First-principles data

PBEsol run on zinc-blende CdTe (space group F-43m), -2% biaxial strain in the (001) plane (remark: without LO-TO splitting) finished: highest Γ-point phonon frequency = 148 cm⁻¹ [experiment: unstrained CdTe (F-43m): highest zone-centre phonon 141 cm⁻¹ (Raman scattering)]